At the strained cells' levels (r2SCAN, without spin-orbit coupling) level, Se5S in C2 (temperature: 600, bands: hse06, carriers: holes, doping: 19) shows a hole deformation potential of 1.4 eV.
According to DFT-r2SCAN, O4SiZn2 in I-42m has a static dielectric constant κ of 6.5. When O4SiZn2 (R-3) is measured, the static permittivity is 6.6 (polycrystal, millimetre-wave dielectric measurement).
At the Boltzmann equation in the hybrid HSE06 level, AuSi3C4As in P3m1 (temperature: 300) shows an average lattice thermal conductivity at room temperature from the Boltzmann transport equation (HSE06) of 125.28 W/(m K), a HSE06 Boltzmann-transport lattice thermal conductivity κ_l along the poorest-conducting direction at room temperature of 44.17 W/(m K), a max/min LTC anisotropy at room temperature (DFT-HSE06 + BTE) of 3.75, a mean ratio of phonon linewidth to phonon frequency at room temperature from the Boltzmann equation with HSE06 force constants of 0.24 % and a wave-like tunneling fraction of κ_L at room temperature from the Boltzmann transport equation with HSE06 of 0.06 %.
According to r2SCAN+rVV10, RbCu2VTe4 in Ama2 has a heat of formation of -0.51 eV/atom.
At the DFT-r2SCAN level, B4Re4Ta7 in Immm shows a density of 16.92 g/cm³, an E_coh per atom of 8.07 eV/atom and a DOS(E_F) of 0.19 per eV per atom.
According to r2SCAN+U, FeO3Sb in Cmc21 has a largest atomic magnetic moment of 3.79 Bohr magnetons, a magnetisation μ_0M of 0.00 T and a magnetic energy difference ΔE = E_other − E_FM (lowest-energy other order) of -144 meV per magnetic atom.
At the DFT-r2SCAN level, CsTi2SbO6 in P63 shows a magnetization M of 0.00 μB per atom.
According to DFT-r2SCAN, BeCo4SiTi2 in I41/amd has a heat of formation of -0.52 eV/atom.